Within DFT (r2SCAN), a (11-20)-oriented surface of rhombohedral scandium monoxide (ScO) (R-3m, no. 166) (13.1 Å slab) is found to have a mean distance to the nearest neighbour of 2.037 Å, a distance between the film's outermost nuclei of 11.59 Å and a shortest distance between two atoms of 2.000 Å.

Within hybrid DFT (HSE06), an antimony-on-arsenic substitution in rhombohedral GeAs2Te4 (R-3m, no. 166) (1/8 substitution) is found to have a theoretical widest gap near the Fermi level of 0.536 eV and a theoretical gap between filled and empty levels of 0.536 eV.

Within TASK, the neutral boron vacancy (site 2 of 2) in huntite-type YbAl3B4O12 (40-atom host supercell) (remark: 4f levels left out; 4f moments left out) is found to have a net spin moment of the cell of 3 μB and a largest spin moment on one atom of 0.852 μB.

As measured, Sr2Fe3O3S2 (Pbam) has an ordered moment of 3.6 μB (for Fe, 2 K, neutron powder diffraction). Within DFT (r2SCAN), orthorhombic Sr2Fe3O3S2 (Pbam, no. 55) is found to have a density of states within about 0.4 eV of the Fermi level of 0.268 states/eV per atom, a spin polarisation near the Fermi level of -53.95 % and a largest spin moment on one atom of 3.458 μB.

A (10-11)-oriented surface of trigonal Cr2InCl6 (P-31m, no. 162) (12.7 Å slab) was studied in DFT (r2SCAN), where its work function equals 4.9 eV.

Within hybrid DFT (HSE06), a (110) surface slab of WIr (around 8 Å thick, {100} surface in the parent cubic setting) is found to have a theoretical band gap of 0.0 eV.

Within DFT (PBEsol), the neutral fluorine interstitial in clinopyroxene NaInGe2O6 (40-atom cell, μi = μi(pure element)) is found to have a defect formation energy of 0.2 eV.

MgCdS2 (Pna21) was studied in SCAN (remark: doubtful: it includes the strain energy of another functional's geometry), where its energy of formation equals -1.2 eV per atom.

A (100)-oriented surface of orthorhombic In3Al2Sb5 (Imm2, no. 44) (6.8 Å slab) was studied in hybrid DFT (HSE06), where its ionization potential equals 5.1 eV.

Within PET-OMat-S (machine-learned potential), rhombohedral SrAu3 (R-3m, no. 166) is found to have an energy of formation of -0.6 eV per atom.

Within DFT (PBEsol), a neutral native germanium interstitial in trigonal Si3CGe2 (P3m1, no. 156) (24-atom host supercell) (remark: doubtful: the cells may differ in a second way, such as a distortion that only some of them made, so their differences needn't come from the stated change) is found to have a density of states within about 0.4 eV of the Fermi level of 0.253 states/eV per atom.

Within BEEF-vdW, the neutral tantalum vacancy (site 1 of 3) in tetragonal HfTa5C6 (P4/mmm, no. 123) (48-atom host supercell) is found to have a density of states within about 0.4 eV of the Fermi level of 0.281 states/eV per atom.

YScAl2 (P4/mmm) was studied in MN15-L, where its theoretical band gap equals 0.0 eV.

Within DD-RSH-CAM, Nb substituting for Hf in HfGaF5 (C2/c) (1 in 4) (remark: doubtful: differences from other cells or methods may come from unequal k-meshes, smearings or other settings) is found to have a largest spin moment on one atom of 0.566 μB.

Within DFT (r2SCAN), the (010) surface of La3Ni4Si2 (C2/m) (8.0 Å film) is found to have a surface energy of 1.4 J/m².

A palladium-on-platinum substitution (next to 4 Al, 4 Ni and 4 Pt) in monoclinic Pt4Ni3Al2 (C2/m, no. 12) (1/16 substitution) was studied in hybrid DFT (HSE06), where its density of states within about 0.4 eV of the Fermi level equals 0.562 states/eV per atom.

Within DFT (LDA), a neutral Sn vacancy in Ag4SnBi (F-43m) (24-atom cell, from the pure elements) (remark: doubtful: it includes the strain energy of another functional's geometry) is found to have a defect formation energy of 1.2 eV.

Within DFT (PBEsol), a copper-on-magnesium substitution (6-fold site) in majindeite (Mg2Mo3O8) (1/4 substitution) (remark: doubtful: a label or description may not fit the structure that was computed) is found to have a density of states within about 0.4 eV of the Fermi level of 0.292 states/eV per atom.

A magnesium-on-lead substitution (site 1 of 2) in orthorhombic red lead (Pb3O4) (Pbam, no. 55) (1/12 substitution) was studied in DFT (PBEsol), where its substitution energy equals -1.2 eV.

The neutral boron interstitial in tetragonal MnCo2Ga4 (P4/mmm, no. 123) (28-atom cell, μi = μi(pure element)) was studied in SOGGA11 (remark: doubtful: it includes the strain energy of another functional's geometry), where its defect formation energy equals 1.9 eV.

tetragonal Pt8In (I4/mmm, no. 139) was studied in LDA (VWN), where its density of states within about 0.4 eV of the Fermi level equals 1.003 states/eV per atom.

Within DFT (r2SCAN), a sulfur-on-nitrogen substitution (site 2 of 4) in tetragonal HfZr4CN4 (I4mm, no. 107) (1/20 substitution) is found to have a density of states within about 0.4 eV of the Fermi level of 0.280 states/eV per atom.

Within DFT (LDA), the neutral gallium vacancy in tetragonal ScTi2Ga4 (I4/mmm, no. 139) (28-atom host supercell) is found to have a density of states within about 0.4 eV of the Fermi level of 0.877 states/eV per atom.

Within DFT (PBEsol), a gallium-on-tantalum substitution in hexagonal ditantalum nitride (P-31m, no. 162) (5.56% Ga doping) is found to have a density of states within about 0.4 eV of the Fermi level of 0.342 states/eV per atom.